Within MACE-MPA-0 (machine-learned potential), ZrTi<sub>3</sub>V<sub>2</sub>C<sub>6</sub> (space group No. 12) is found to have a frequency of the lowest Γ-point optical mode (negative values denote imaginary frequencies) of 160.8 cm-1. the YB(1 0 0) surface (space group No. 63) (film 3.5 angstroms in thickness) was studied in LDA, where its WF equals 2.83 eV. Within MACE-MPA-0 (machine-learned potential), a neutral native Ga interstitial in In<sub>2</sub>GaN<sub>3</sub> (space group No. 20) (24-atom cell, chemical potentials of the pure elements) is found to have a formation energy E<sub>f</sub> of 4.53 eV. Within optB86b-vdW, Ba<sub>8</sub>Te<sub>4</sub>PS<sub>15</sub> (space group No. 8) is found to have a largest on-site spin moment of 0.219 μ_B. Te substituting for In in InNbO4 (space group P2/c) (1 in 4) was studied in PBEsol+DMFT, where its long-time d-shell moment in the paramagnet (maximum over sites) equals 0.351 μ_B and its largest instantaneous d-shell magnetic moment equals 1.389 μ_B. Within LDA, the Ag<sub>2</sub>SiSe<sub>3</sub>(1 0 0) surface (space group No. 36) (film 12.0 angstroms in thickness) (remark: doubtful: it includes the strain energy of another functional's geometry) is found to have a surface energy γ of 0.19 J m-2. The (110) surface of MgY2Au (space group P4/mmm) (10.4 Å film) was studied in r2SCAN, where its density of states within about 0.2 eV of the Fermi energy equals 0.830 states/eV per atom. Se on the O site (site 4 of 4) in Na<sub>2</sub>MgH<sub>4</sub>S<sub>2</sub>O<sub>8</sub> (space group No. 2) (1 in every 16 substituted) was studied in HSE06+D3(BJ), where its calculated maximum bandgap in the neighbourhood of the Fermi energy equals 4.826 eV and its calculated E<sub>gap</sub> (HOMO-LUMO) equals 4.826 eV. Within r2SCAN+rVV10, a neutral O vacancy (next to 4 Mg and 2 Mn) in Mg6CrMnO8 (space group P4/mmm) (32-atom cell, from the pure elements) (remark: doubtful: it includes the strain energy of another functional's geometry) is found to have a formation energy E<sub>f</sub> of 6.36 eV. Within HISS, a neutral vacant O site in Cr<sub>2</sub>TiO<sub>4</sub> (space group No. 15) (supercell of 28 atoms) is found to have a calculated maximum bandgap in the neighbourhood of the Fermi energy of 2.931 eV, a calculated E<sub>gap</sub> (HOMO-LUMO) of 2.931 eV, a total spin magnetic moment of the cell of 0.000 μ_B and a largest on-site spin moment of 3.275 μ_B. A neutral vacant O site (site 3 of 3) in sodium tantalum oxide (space group No. 63) (supercell of 40 atoms) was studied in PBEsol (remark: doubtful: the moment doesn't fit the electron count, so bands are partly filled on this k-mesh), where its total spin magnetic moment of the cell equals 1.319 μ_B and its largest on-site spin moment equals 0.123 μ_B. Hf2TaSe4Te2 (space group C2/m) was studied in HSE06+D3(BJ) (remark: doubtful: it includes the strain energy of another functional's geometry), where its formation enthalpy equals -1.07 eV atom⁻¹. In experiments on NiCr2O4 (Fddd), the ordered moment is 1.83 μB (for Ni, 2 K, neutron powder diffraction). NiCr2O4 (space group I41/amd) was studied in optB88-vdW, where its density of states within about 0.4 eV of the Fermi energy equals 1.040 states/eV per atom, its DOS spin polarization near E<sub>F</sub> equals 6.76 % and its largest on-site spin moment equals 2.577 μ_B. Within r2SCAN, the Sc<sub>4</sub>RhAu<sub>2</sub>Ag(10-10) surface (space group No. 166) (film 4.1 angstroms in thickness) is found to have a WF of 3.22 eV. Within r2SCAN+SOC, the Hf<sub>5</sub>Pd<sub>3</sub>(1 1 0) surface (space group No. 123) (film 6.9 angstroms in thickness) (remark: doubtful: it includes the strain energy of another functional's geometry) is found to have a surface energy γ of 1.90 J m-2. Within MACE-MPA-0 (machine-learned potential), Y3PdAg2 (space group P-3m1) is found to have an elastic stiffness coefficient c<sub>44</sub> of 29.94 GPa, an isotropic Poisson ratio (VRH) of 0.308, a longitudinal acoustic velocity (polycrystalline average) of 3.961 km/s, a transverse sound velocity v<sub>t</sub> of the polycrystalline aggregate of 2.085 km/s and a θ<sub>D</sub> from the mean sound velocity of 242.3 K.